Within r²SCAN, KYb(CO3)2 in R-3 is found to have a density of 4.02 g/cm3, a ΔE vs. competing phases of 8 meV/atom and a cohesion energy of 5.70 eV/atom. Within r²SCAN+rVV10, Mg2CdSb2 in #156 is found to have a heat of formation of -0.34 eV/atom. Fe3Ga2Ge3 in P-4n2 was studied in r²SCAN, where its max. atomic moment equals 1.94 μB and its volume magnetization μ_0M equals 0.00 T. Within r²SCAN, U4BeSi3 in I4/mcm is found to have a cell volume per atom of 18.9 Å^3/atom. Within r²SCAN+rVV10, CsSnIBr2 in P4/mbm is found to have a computed band gap of 0.57 eV. As measured, CsSnIBr2 (alloy, Pm-3m) has a band gap of 1.65 eV (optical absorption onset). CrBSe3 in P63/m was studied in PBE, where its cell volume per atom equals 20.0 Å^3/atom. Within r²SCAN+rVV10, Tl2PbBr4 in #122 is found to have a cell volume per atom of 31.5 Å^3/atom. Within r²SCAN+U, CsKCoO3 in #39 is found to have a cell volume per atom of 20.1 Å^3/atom. CoHf3Te6 in #148 was studied in r²SCAN, where its max. atomic moment equals 1.86 μB, its volume magnetization μ_0M equals 0.08 T and its abs(P(E_F)) equals 6 %. CoMnF5 in #15 was studied in r²SCAN+U, where its cell volume per atom equals 12.7 Å^3/atom. Within r²SCAN, K4IrO4 in #87 is found to have a computed band gap of 1.08 eV. Heusler Co2ZrSn in Fm-3m was studied in PBE, where its density equals 8.75 g/cm3, its ΔE vs. competing phases equals 1 meV/atom, its cohesion energy equals 5.24 eV/atom and its N(E_F) equals 0.22 per eV per atom. In experiments on it, the density is 8.99 g/cm³ (AlCu2Mn type, X-ray density). MnFeSi3 in #27 was studied in r²SCAN, where its density equals 5.36 g/cm3, its ΔE vs. competing phases equals 181 meV/atom and its cohesion energy equals 4.50 eV/atom. lutetium oxyfluoride in #166 was studied in GW (G0W0@r²SCAN), where its computed band gap equals 7.23 eV. potassium hydrosulfide in #11 was studied in HSE06, where its computed band gap equals 4.44 eV. Nb2I5Br3 in #1 was studied in r²SCAN+D4, where its cell volume per atom equals 34.9 Å^3/atom.